We ran r2SCAN+rVV10 on Ti3NbSi2Ge2 (space group Pmmm) and found that its volume is 16 Å³ per atom. We ran SevenNet-0+D3(BJ) (machine-learned potential) on 1T-SnSe2 (space group P-3m1) (-1.5% biaxial strain in the (0001) plane) and found that its volume is 25 Å³ per atom. When unstrained SnSe2 (P-3m1) is measured, the volume is 25.74 Å³/atom (diffraction). We ran HSE06@PBE on ordered Ge0.5625Si0.4375 (space group P3m1) (remark: doubtful: the step to a band edge, which was taken from another method's bands, may not hold here) and found that its calculated band gap is 0.7 eV. When In4PAsSb2 (space group R3m) (-1% (0001) biaxial strain) is calculated with SevenNet-0 (machine-learned potential), the energy relative to the unstrained cell is 1.078 meV/atom and the mean in-plane stress, positive in tension is -0.549 GPa. When Co3NiSi8 (space group C2/m) (-0.5% [010] uniaxial strain) is calculated with DFT (r2SCAN), the volume is 13 Å³ per atom. When Ti2TaVC4 (space group C2/m) is calculated with DFT-PBE (remark: doubtful: it includes the strain energy of another functional's geometry), the formation energy is -0.8 eV per atom. We ran DFT (r2SCAN) on In8P3As5 (space group Pm) (+1% biaxial strain in the (001) plane) and found that its lattice constant a is 7.458 Å, its lattice constant b is 4.308 Å, its lattice constant c is 14.07 Å, its density is 5.172 g/cm³, its mean distance to the nearest neighbour is 2.600 Å and its shortest distance from As to its first shell of neighbours is 2.633 Å. We ran DFT-PBE on LaLuO2S (space group P3m1) (+0.75% (0001) biaxial strain) and found that its lowest optical phonon at the zone centre (negative if imaginary) is 45.03 cm⁻¹.